With r2SCAN+rVV10, we obtain for C$_{8}$H$_{24}$InPSi$_{2}$ (P$\bar{1}$, #2) a mean atomic volume of 9.8 Å3/atom.
With r²SCAN, we obtain for Ni$_{3}$RhGe$_{4}$ (Pm, #6) an ε′(633 nm) of 4.9 and an imaginary part of the dielectric constant at a wavelength of 633 nm of 21.
Calculations on AuSb2 (Cmcm) with r2SCAN+rVV10 yield a width of the photon-energy range with hyperbolic dispersion of 0.00 eV and a mean ε2 over 800–2500 nm (interband only, no Drude term) of 84.
Calculations on Hf$_{2}$TiNi$_{2}$Pd$_{2}$As$_{4}$ (Pm, #6) with r²SCAN yield an average atomic basin volume of hafnium from Bader analysis of 13.4 Å^3, an average atomic basin volume of titanium from Bader analysis of 10.6 Å^3, an average atomic basin volume of nickel from Bader analysis of 13.0 Å^3, an average atomic basin volume of palladium from Bader analysis of 17.8 Å^3 and an average atomic basin volume of arsenic from Bader analysis of 20.4 Å^3.
Calculations on Cs$_{2}$MgSe$_{2}$ (Ibam, #72) with r2SCAN+rVV10 shifted to the HSE06 gap yield a long-wavelength limit of the optical refractive index n$_{∞}$ of 1.97, an electronic contribution to the dielectric constant of 3.89, a refractive index at a wavelength of 589 nm of 2.05, a Δn(λ → ∞) of 0.031, a Δn at 589 nm of 0.039 and an Abbe value of 17.
With r²SCAN, we obtain for LaY$_{3}$B$_{24}$ (P4/mmm, #123) a volume-normalized absorption cross section of a small nanosphere in water (400–700 nm) of 10 μm²/μm³ and a volume-normalized absorption cross section of a small nanosphere in water (700–1350 nm) of 27 μm²/μm³.
With r²SCAN, we obtain for Ca$_{2}$MgPt$_{7}$P$_{3}$ (I$\bar{4}$m2, #119) a total DOS at the Fermi energy calculated with SOC of 0.27 per eV per atom and a SOC-corrected cohesive energy of 5.00 eV atom⁻¹.
With r²SCAN, we obtain for NaSrCdF$_{6}$ (P312, #149) a magnetization of 0.080 T and a spin polarization at E$_{F}$ of -100 %.
Calculations on Ba$_{3}$P$_{6}$O$_{6}$N$_{8}$ (P$\bar{3}$, #147) with r²SCAN yield an electron density-of-states effective mass of 2.1 m_0, a conduction band effective density of states N$_{c}$ at room temperature of 7.9e+19 cm^-3, a splitting between the lowest and second-lowest conduction bands of 0.27 eV, an effective mass of holes of 1.4 m_0, a valence band DOS mass of 3.2 m_0 and an effective DOS N$_{v}$ (T = 300 K) of 1.4e+20 cm^-3.
Calculations on RbCe$_{2}$Br$_{7}$ (Cmmm, #65) with r2SCAN+U shifted to the HSE06 gap yield a refractive index at 589 nm for light polarized along a of 1.73, a n (E ∥ b, λ = 589 nm) of 1.74 and a n (E ∥ c, λ = 589 nm) of 1.70.
With r2SCAN+rVV10, we obtain for Na$_{2}$CaPuBr$_{8}$ (P2/m, #10) an average electron effective mass of 9.70 m_0.
With r²SCAN, we obtain for Li$_{2}$ZrWN$_{4}$ (Pmn2$_{1}$, #31) a number of electrons in occupied 4d states per Zr atom of 2.1, an occupied Zr 4d band center relative to the valence band maximum of -2.93 eV, a number of electrons in occupied 5d states per W atom of 3.5, an occupied W 5d band center relative to the valence band maximum of -3.82 eV, a number of electrons in occupied 2p states per N atom of 4.2 and an occupied N 2p band center relative to the valence band maximum of -2.40 eV.
Calculations on BaNi$_{6}$B$_{4}$ (P$\bar{3}$m1, #164) with r²SCAN yield a ρλ product along the least favorable axis of 16.3 ×10⁻¹⁶ Ω m².
With r²SCAN, we obtain for TiTa$_{6}$Mo$_{5}$ (Cmmm, #65) a formation energy of -0.15 eV atom⁻¹.
With r²SCAN, we obtain for Sc2WRu5Si2 (P4/mbm) a volume-normalized absorption cross section of a small nanosphere in water (400–700 nm) of 7.1 μm²/μm³ and a volume-normalized absorption cross section of a small nanosphere in water (700–1350 nm) of 2.4 μm²/μm³.
Calculations on Y3AuC2 (P63/mmc) with r²SCAN yield an electric field gradient V$_{zz}$ at C of 0.70 ×10²¹ V/m² and an electric field gradient asymmetry η at the carbon nucleus of 0.00.
Calculations on RuPtAs$_{6}$ (C2/m, #12) with r²SCAN yield a Ru–As nearest-neighbor distance of 2.43 angstrom, a minimum As–As interatomic distance of 2.48 angstrom and a Pt–As nearest-neighbor distance of 2.49 angstrom.
With r²SCAN, we obtain for Sr3Ag2Au3 (Cmcm) a L* (CIELAB colour) of 82, an a* value of -5, a b* coordinate in CIELAB colour space of 6 and a C* of 7.
With r2SCAN+rVV10, we obtain for AgSbSe$_{2}$ (Cm, #8) an interband contribution to ε$_{2}$ at 3 eV of 7.6 and an interband contribution to ε$_{2}$ at 5 eV of 11.
Calculations on Cs$_{2}$TiCl$_{2}$F$_{4}$ (C2/m, #12) with r2SCAN+rVV10 yield an average electron effective mass of 32.00 m_0.
Calculations on La$_{2}$GdAuO$_{6}$ (P$\bar{1}$, #2) with r²SCAN yield a magnitude of e²qQ/h at the Gd site of 874 MHz and a highest Gd NQR frequency of 440 MHz.
Calculations on Rb$_{2}$AgInF$_{6}$ (Fm$\bar{3}$m, #225) with HSE06 yield a computed VBM–CBM gap of 3.73 eV.
With r²SCAN, we obtain for Li$_{2}$V$_{3}$WN$_{6}$ (C2/m, #12) a magnetization of 0.085 T and a spin polarization at E$_{F}$ of -38 %.
Calculations on Y$_{2}$Pt$_{3}$ZnGe$_{4}$ (P$\bar{4}$m2, #115) with r²SCAN yield a number of electrons in occupied 4s states per Ge atom of 1.4, an occupied Ge 4s band centre relative to E$_{F}$ of -9.33 eV, a number of electrons in occupied 4p states per Ge atom of 3.0 and an occupied Ge 4p band centre relative to E$_{F}$ of -3.92 eV.
Experimentally, GaS (P63/mmc) has a smallest direct gap of 2.8 eV (298 K, approximate one-photon absorption edge). Experimentally, GaS (β) has a band gap of 2.5 eV (indirect). With HSE06, we obtain for GaS (Pnnm, #58) a computed direct gap E$_{g}$^dir of 2.92 eV and a computed band-gap energy (incl. SOC) of 2.64 eV.
Calculations on NaCePuCl$_{6}$ (P4$_{2}$nm, #102) with r2SCAN+U yield an average atomic basin volume of sodium from Bader analysis of 9.6 Å^3, an average atomic basin volume of cerium from Bader analysis of 21.3 Å^3, an average atomic basin volume of plutonium from Bader analysis of 23.8 Å^3 and an average atomic basin volume of chlorine from Bader analysis of 36.8 Å^3.
With r2SCAN+U, we obtain for ZnMnTeO$_{6}$ (P$\bar{3}$1c, #163) a number of electrons in occupied 5p states per Te atom of 1.2, an occupied Te 5p band center relative to the valence band maximum of -5.47 eV, a number of electrons in occupied 2p states per O atom of 5.0 and an occupied O 2p band center relative to the valence band maximum of -2.73 eV.
With r²SCAN, we obtain for tetragonal AuNTaV₂ (#123) a total DOS at the Fermi energy calculated with SOC of 0.53 per eV per atom.
In experiments on LiBr (Fm-3m), the refractive index is 1.78 (rocksalt, single crystal) and the electronic permittivity is 3.16 (293 K). Calculations on NaCl-type LiBr with r2SCAN shifted to the HSE06 gap yield a long-wavelength limit of the optical refractive index n$_{∞}$ of 1.82, an electronic contribution to the dielectric constant of 3.32, a refractive index at a wavelength of 589 nm of 1.85, an Abbe value of 38, a direct optical absorption onset E$_{onset}$ at 1 μm⁻¹ of 6.22 eV and a computed offset of the absorption onset above the band gap of 0.01 eV.
With r²SCAN, we obtain for La$_{5}$Pd$_{2}$Ge$_{2}$ (Cmce, #64) a plasma energy of 1.96 eV, a root-mean-square Fermi velocity of 2.12 ×10⁵ m/s, a ρλ of 29.6 ×10⁻¹⁶ Ω m², a lowest Drude plasma frequency of 1.68 eV, an ω$_{p}$,max of 2.20 eV and a product of bulk resistivity and mean free path (ρ$_{0λ}$) along the optimal axis of 24.6 ×10⁻¹⁶ Ω m².
With r²SCAN, we obtain for TiNbPd$_{2}$ (P4/mmm, #123) a bulk modulus of 186 GPa.
Calculations on CaYCu$_{3}$ (Cmcm, #63) with r²SCAN yield a formation energy of -0.16 eV atom⁻¹.